Computed values

At the MACE-MPA-0 (machine-learned potential) level, trigonal BaHfO₉Sn₂Sr₂ (P3m1) shows an E_form of -2.74 eV atom⁻¹.
According to PBEsol, CuAgCdSnSTe3 (P1) has an E_form of -0.21 eV atom⁻¹.
According to SG4, Cu2GaAlO4 (Pmma) has a cell volume per atom of 10.4 Å3/atom.
According to PBEsol, Ag2BaGeCl6 (R3) has a static dielectric constant of 14.7.
According to PBEsol, trigonal HfSSe₅V₂ (P3m1) has a magnetic moment per atom of 0.23 μ_B/atom.
According to EAM (force field), MgTi5 (P-6m2) has a cell volume per atom of 18.6 Å3/atom.
At the HSE06+D3(BJ) level, triclinic BiF₆O₂P (P1̄) (on the lattice of SbPO2F6) shows a computed energy gap of 4.68 eV.
At the LDA level, Sc4SbGaN2 (P-6m2) shows a DOS within ~0.2 eV of E_F of 0.454 states/eV per atom.
At the r²SCAN level, tetragonal MoNiTi (I4mm) shows an E_form of -0.10 eV atom⁻¹.
According to sX-LDA, NiAs-type BaO (P63/mmc) (-2% biaxial strain in the (11-20) plane) has a computed smallest direct gap of 3.508 eV, an E_strain of 7.974 meV per atom and an average in-plane normal stress (+ tensile, − compressive) of -3.029 GPa. As measured, unstrained BaO (NaCl type, Fm-3m) has a smallest direct gap of 3.98 eV (single crystal, 2 K, direct gap at X point).
At the HSE06 level, open-framework silicon (Si24) (-0.5% biaxial strain in the (010) plane) shows a computed smallest direct gap of 1.093 eV, an E_strain of 0.631 meV per atom and an average in-plane normal stress (+ tensile, − compressive) of -0.938 GPa. Measurements on unstrained Si (Cmcm) find a smallest direct gap of 1.39 eV (powder, optical absorption edge).
At the r²SCAN level, rhombohedral AlLaLuO₆Y (R3) (remark: doubtful) shows an orientationally averaged effective hole mass (harmonic average) of 1.716 m0.